* CuAgHf4 [C2/m, No. 12], uniaxial strain ε = -1% along [001]: MACE-MPA-0 (machine-learned potential) volume 19.6 Å³ per atom
* ordered Hf0.8Zr0.2Se2 [P-3m1, No. 164], -1.6% isotropic strain within the (0001) plane: r²SCAN+D3(BJ) volume 24.5 Å³ per atom
* Cs2S [P6_3/mmc, No. 194]: r2SCAN computed smallest direct gap 2.802 eV
* ordered Hf0.5Ti0.5Si [P2_1/m, No. 11], -2.4% [100] uniaxial strain, lateral dimensions fixed: PBE density of states within about 0.2 eV of the Fermi level 0.266 states/eV per atom, energy relative to the unstrained cell 9.543 meV/atom, uniaxial stress, positive in tension -7.948 GPa
* AuGaAl2Sb4 [Cm]: r2SCAN energy of formation -0.10 eV per atom
* Au4In7Sb [R3m]: SevenNet-0 (machine-learned potential) volume 25.2 Å³ per atom
* marshite (CuI): HSE06 computed smallest direct gap 2.642 eV [measured: band gap 3.06 eV (sphalerite, 298 K)]
* Ti4NbN5 [C2/m]: LDA computed band gap 0.00 eV
* hedenbergite (FeCaSi2O6), +1% isotropic strain within the (100) plane: PBEsol lattice constant a 9.887 Å, lattice constant b 8.923 Å, lattice constant c 5.231 Å, density 3.687 g/cm³, mean distance to the nearest neighbour 1.740 Å, shortest distance from O to its first shell of neighbours 1.601 Å [measured: FeCaSi2O6 (C2/c): a = 9.845, b = 9.029, c = 5.245 Å (single crystal, 298 K, single-crystal X-ray diffraction, on the paper's own axes); unstrained FeCaSi2O6 (hedenbergite (monoclinic pyroxene), C2/c): density 3.55 g/cm³]
* GaZn4MgOs2 [R-3m, No. 166]: PET-OMAD-S (machine-learned potential) energy of formation 0.22 eV per atom
* TaRbCs2Se8 [I-42m, No. 121]: r2SCAN energy of formation -0.88 eV per atom
* SnSi5C6 [P3m1, No. 156], +2.4% isotropic strain within the (0001) plane: GW (G₀W₀@PBEsol) computed band gap 1.81 eV